wurtzite ZnTe (P63mc) was studied in SevenNet-l3i5 (machine-learned potential), where its atomic volume equals 30 Å^3/atom. Experimentally, ZnTe (P63mc) has a volume of 27.59 Å³/atom (diffraction).

AlBN2 (P3m1) (-1.5% biaxial strain in the (0001) plane) was studied in PET-OMat-S (machine-learned potential), where its atomic volume equals 8 Å^3/atom.

WGe2SiO8 (P3) was studied in rev-vdW-DF2, where its atomic volume equals 20 Å^3/atom.

Ruddlesden–Popper Li2SrNb2O7 (Cmcm) (+0.75% (001) biaxial strain) was studied in PET-OMat-S (machine-learned potential), where its atomic volume equals 12 Å^3/atom. Measurements on unstrained Li2SrNb2O7 (Cmcm) find a volume of 11.74 Å³/atom (diffraction).

Within PBE, CoNi2Cu (P4mm) (-2% (001) biaxial strain) is found to have an atomic volume of 11 Å^3/atom.

Within PBE, CuScO2 (P-6m2) is found to have an atomic volume of 13 Å^3/atom. Measurements on CuScO2 (P63/mmc) find a volume of 12.79 Å³/atom (250 K, diffraction).

Within SevenNet-l3i5 (machine-learned potential), Zr7As4O8 (P-1) (remark: doubtful: it relaxed to a cell whose proportions differ from the given one's by over 8%) is found to have an atomic volume of 17 Å^3/atom.

Within PET-OMat-S (machine-learned potential), In2Ga2As3Sb (P3m1) is found to have an atomic volume of 28 Å^3/atom.

Within PET-MAD-S 1.6 (machine-learned potential), NaAgO (F-43m) (+1% biaxial strain in the (001) plane) is found to have an atomic volume of 15 Å^3/atom. Experimentally, unstrained NaAgO (I-4m2) has a volume of 17.37 Å³/atom (diffraction).

Within r2SCAN+rVV10, rock-salt LuS (Fm-3m) is found to have an atomic volume of 19 Å^3/atom. Measurements on it find a volume of 19.12 Å³/atom (diffraction).

Within PBE, LuBiAl2O6 (Fm-3m) (P = 3 GPa) is found to have an atomic volume of 10 Å^3/atom.

Within r2SCAN, SrPb (Cmcm) is found to have an atomic volume of 37 Å^3/atom. In experiments on SrPb (Cmcm), the volume is 35.66 Å³/atom (diffraction).